{"compound": "BaMgN12", "space_group": "F222", "method": "HISS", "computed band gap [eV]": 5.00}
{"compound": "CdZn5Se6", "space_group": "R3m", "method": "DD-RSH-CAM", "computed band gap [eV]": 2.41, "experiment": "CdZn5Se6 (alloy, F-43m): band gap 2.43 eV (295 K, free-exciton photoluminescence)"}
{"compound": "MgScNO", "space_group": "P4/mmm", "method": "HSE12s", "computed band gap [eV]": 2.23}
{"compound": "ordered SrS0.25Se0.75", "space_group": "P4/mmm", "method": "GW (G0W0@HSE06)", "computed band gap [eV]": 4.09}
{"compound": "CuAuV2O6", "space_group": "R3", "method": "OFR2", "remark": "doubtful: it relaxed to a cell whose proportions differ from the given one's by over 8%", "computed band gap [eV]": 0.67}
{"compound": "InLaSi", "space_group": "Pmmm", "method": "hybrid DFT (HSE06)", "computed band gap [eV]": 0.00}
{"compound": "Ag4AlSc", "space_group": "F-43m", "method": "SCAN", "computed band gap [eV]": 0.00}
{"compound": "AuCaTe3Y", "space_group": "Cmcm", "method": "hybrid DFT (HSE06)", "computed band gap [eV]": 1.23}
{"compound": "Ba2CdSb2", "space_group": "Cmc21", "method": "hybrid DFT (HSE06)", "computed band gap [eV]": 1.05}
{"compound": "LiHSe (lithium hydrogen selenide)", "space_group": "Ama2", "method": "hybrid DFT (HSE06)", "computed band gap [eV]": 3.70}
{"compound": "SrPtZnAl2", "space_group": "I4mm", "method": "HSEsol+SOC", "computed band gap [eV]": 0.00}
{"compound": "Zr2Pt2GaSb", "space_group": "I-42d", "system": "+0.8% uniaxial strain along [110]", "method": "hybrid DFT (HSE06)", "computed band gap [eV]": 1.37}